Compound  Symmetry  Case  Functional  Remark  Result  experiment
Mg₂CdZnO₄  I4̄2m, #121  -  r2SCAN  -  calculated lowest direct bandgap 1.906 eV  -
C16 Zr₂Ni  -  -  AM05  -  calculated electronic band gap 0.00 eV  band gap = 0 eV (a metal, no gap)
Y₂NbVO₈  I4̄m2, #119  -  PBEsol  -  average volume per atom 13.8 Å³/atom  -
AgTaNbMo3  Cmm2  -  PBEsol+DMFT  -  maximum PM-phase persistent d-shell moment 0.161 μB; max. instantaneous d moment 1.793 μB; quasiparticle mass enhancement 1.105  -
MnTa2O6  C2/m  -  PBEsol+U  -  largest atomic spin magnetic moment 4.680 μB  -
AgInGeTe3S  P1  -  PBEsol  doubtful  relative permittivity εr (electronic contribution, averaged over directions) 11.40; directionally averaged long-wavelength refractive index 3.377  -
Na₂GeMoN₄  I4̄, #82  -1.6% [001] uniaxial strain  HSE06  -  calculated electronic band gap 2.86 eV  -
CdS  P42/mnm  -2.4% uniaxial strain along [110]  PBEsol  -  ΔE vs. the undeformed cell 1.927 meV atom⁻¹; σ (uniaxial, tension positive) -0.969 GPa  -
LaNiAl₃  I4mm, #107  -  SOGGA  -  bulk modulus B 94 GPa  -
IrNiCu  I4mm, #107  -  HISS  -  average volume per atom 12.2 Å³/atom  -
Ca₃PBr₃  Pm3̄m, #221  -1.5% [001] uniaxial strain  LDA  -  ΔE vs. the undeformed cell 2.113 meV atom⁻¹; σ (uniaxial, tension positive) -1.745 GPa  -
dolomite-type BaB₂SnO₆  -  -  r²SCANh  -  average volume per atom 12.8 Å³/atom  -
antifluorite Mg₂Si  -  (111)-plane biaxial strain: +2%, cell clamped out of plane  HSE06  -  calculated lowest direct bandgap 2.266 eV  unstrained Mg2Si (Fm-3m): smallest direct gap = 2.17 eV (roughly, at 77 K, by reflectivity)
AlIn₃Se₈  Cm, #8  -  HSE06+D3(BJ)  -  calculated lowest direct bandgap 1.095 eV  -
ScZnIn₂  P4/mmm, #123  -  HSE06  -  stiffness matrix element C13 42.56 GPa; stiffness matrix element C33 129.1 GPa; stiffness matrix element C44 47.83 GPa; νH 0.233; longitudinal sound velocity vl (polycrystalline) 4.406 km s⁻¹; aggregate shear-wave velocity VS 2.599 km s⁻¹  -
MgScNO  P4/mmm, #123  at 2.5 gigapascals  LDA  -  average volume per atom 10.0 Å³/atom  -